DFT results

compound, space group, system, expt., theory, remark, result
monoclinic Hf2Pt2GaBi, "Cm, no. 8", -, -, GGA-PBEsol, -, average volume per atom 20.6 Å³ per atom
As4Te3, R-3m, -, -, MACE-MPA-0 (machine-learned potential), -, average volume per atom 26.4 Å³ per atom
tetragonal CaRuO4, "I4_1/amd, no. 141", -2% biaxial strain in the (001) plane, -, r²SCAN, -, lattice constant a 7.229 angstrom; c-axis length 6.610 angstrom; D_calc 3.945 g/cm^3; average nearest-neighbor distance 1.859 angstrom; d_min(Ru–first shell) 1.767 angstrom; distance from Ru to its farthest first-shell neighbor 1.767 angstrom
monoclinic CdMnSe2, "Cm, no. 8", "+1.6% biaxial strain in the (001) plane, other dimensions held", -, r²SCAN, -, maximum local spin moment 4.412 μ_B; energy difference ΔE with respect to the unstrained lattice 4.960 meV per atom; mean biaxial stress (tension positive) 1.777 GPa
tetragonal Zn2Pb2SnSe5, "I4/mmm, no. 139", at 4 GPa, -, GGA-PBEsol, -, density of states within about 0.2 eV of the Fermi energy 0.174 states/eV per atom
MnInAsSe, R3m, -, -, LDA, not the ground state, magnetic moment per atom 1.25 μB/atom
rhombohedral lithium gallium oxide, "R-3m, no. 166", -, LiGaO2 (Pna21): volume 10.75 Å³/atom (diffraction), r²SCAN, -, average volume per atom 10.8 Å³ per atom
monoclinic Sr2IrZn, "P2_1/m, no. 11", -, -, PET-OMat-S (machine-learned potential), -, Voigt–Reuss–Hill shear modulus 19.78 GPa; Hill-averaged Young's modulus 49.58 GPa; Poisson's ratio (Voigt–Reuss–Hill average) 0.254; polycrystalline longitudinal elastic wave velocity v_l 3.066 km/s; aggregate shear-wave velocity V_S 1.762 km/s; Debye temperature from elastic wave velocities 191.4 K